DFT results

Crystal  Symmetry  Case  Method  Remark  Result  experimental value
Ba3Dy4O9  R32, no. 155  -  r2SCAN0  4f levels left out  theoretical energy band gap 5.75 eV  -
Li2HgBi  Fm-3m  (210) surface  r2SCAN+rVV10  -  specific surface energy 0.61 J m-2  -
ordered Hg0.5Cd0.5SnSb2  I-4, no. 82  -  r2SCAN+rVV10  -  B0 45 GPa  -
fcc yttrium  Fm-3m, no. 225  -  DFT (r2SCAN)  -  V/N 33.2 A^3/atom  Y (P63/mmc): volume 33.01 Å³/atom (diffraction)
HfMnGe  P-62m  -  DFT (r2SCAN)  -  magnetic moment per atom 0.94 μB per atom  -
RbAu(SO4)2  P-1, no. 2  -  HSE06+D3  -  V/N 14.3 A^3/atom  volume 14.54 Å³/atom (diffraction)
Cs2WSe4  Pnma, no. 62  -  r2SCAN+rVV10  -  shear modulus μ 9 GPa; tensile modulus 22 GPa  -
Mg2Pd3Au  P4/mmm, no. 123  -  DFT (r2SCAN)  -  ΔEf -0.55 eV atom⁻¹  -
ordered Cd0.8Zn0.2Se  R3m, no. 160  -  G0W0 from r2SCAN, with spin-orbit coupling where it matters, averaged at 300 K, over all directions  -  avg. mh* at the G0W0 level 0.779 m0  -
YScSi  I4/mmm, no. 139  -  Meep, on r2SCAN  -  wire-grid polarizer extinction ratio at 248 nm 30.7 dB; TM transmittance of the wire-grid polarizer at 248 nm 44 %  -
Sc3TiPd4  P4/mmm, no. 123  -  DFT (r2SCAN)  -  ΔEf -0.79 eV atom⁻¹  -
Cd4Te3Se  Pmm2  -  HSE06, with r2SCAN's spin-orbit correction  -  theoretical band gap energy Eg of the photodiode material 1.18 eV  -
hexagonal YGaO3  P63cm  -  an optimally tuned hybrid with spin-orbit coupling  -  theoretical energy band gap 5.47 eV  -
Cd5Te4Se  P3m1  -  r2SCAN+rVV10  -  B0 44 GPa  -
Tl5Hg2Te5  C2/m  -  r2SCAN+rVV10  -  V/N 33.8 A^3/atom  -
Co4Ni3(0001) surface  R-3m, no. 166  -  r2SCAN+rVV10  -  specific surface energy 2.46 J m-2  -
Ta2MoS6  Cm, no. 8  -  optB86b-vdW  -  ΔEf -1.06 eV atom⁻¹  -
Nd3AsSe2  Immm, no. 71  gap: HSE06, wavelength: 193, period: 100, width: 30, height: 150  Meep, on r2SCAN+rVV10  -  wire-grid polarizer extinction ratio at 193 nm 25.7 dB; TM transmittance of the wire-grid polarizer at 193 nm 29 %  -
ordered Sc0.5Al0.5N  Pna2_1, no. 33  -  DFT (r2SCAN)  -  lattice thermal conductivity κa at 300 K from r2SCAN BTE calculations 37.15 W m⁻¹ K⁻¹; lattice thermal cond. κ_latt ∥ b (T = 300 K, r2SCAN, Boltzmann eq.) 36.27 W m⁻¹ K⁻¹; lattice thermal conductivity along the c axis at 300 K (BTE, r2SCAN) 43.20 W m⁻¹ K⁻¹; cutoff MFP giving half of the total lattice thermal conductivity at 300 K by the BTE with the r2SCAN meta-GGA 96.2 nm; mean κ_lat at 300 K with no phonon–isotope scattering (r2SCAN phonon BTE) 38.97 W m⁻¹ K⁻¹; τ_4ph⁻¹/τ_tot⁻¹ for heat-carrying modes (r2SCAN-BTE, T = 300 K) 2.9 %  -
Cu2ZnSiSeS3  Cm  temperature: 300  hybrid DFT (HSE06)  -  phonon thermal conductivity in the direction of highest conductivity at 300 K from HSE06 Boltzmann transport calculations 6.32 W m⁻¹ K⁻¹; isotopically pure mean κL at 300 K (HSE06, BTE) 5.91 W m⁻¹ K⁻¹; proportion of heat-carrying phonon scattering due to 4-phonon interactions at 300 K (Peierls-Boltzmann equation, HSE06 hybrid functional) 12.4 %; Λ50 at 300 K (phonon BTE, HSE06) 146.2 nm; HSE06 lattice thermal conductivity in the a direction at 300 K from the phonon BTE 6.30 W m⁻¹ K⁻¹; bb component of the lattice thermal conductivity tensor at 300 K (BTE with HSE06 force constants) 5.70 W m⁻¹ K⁻¹  -
MgBe2Se3  Cmc2_1, no. 36  temperature: 300  r2SCAN+rVV10  -  lattice thermal conductivity along the c axis at 300 K (BTE, r2SCAN) 20.04 W m⁻¹ K⁻¹  -
MgScAlO4  R3m  -  r2SCAN+rVV10  -  shear modulus μ 81 GPa; tensile modulus 211 GPa  -
Sr2NiUO6  P2_1/c, no. 14  -  HSEsol  -  V/N 13.1 A^3/atom  -
ZrGe2  Cmcm  -  DFT (r2SCAN)  -  ΔEf -0.62 eV atom⁻¹  -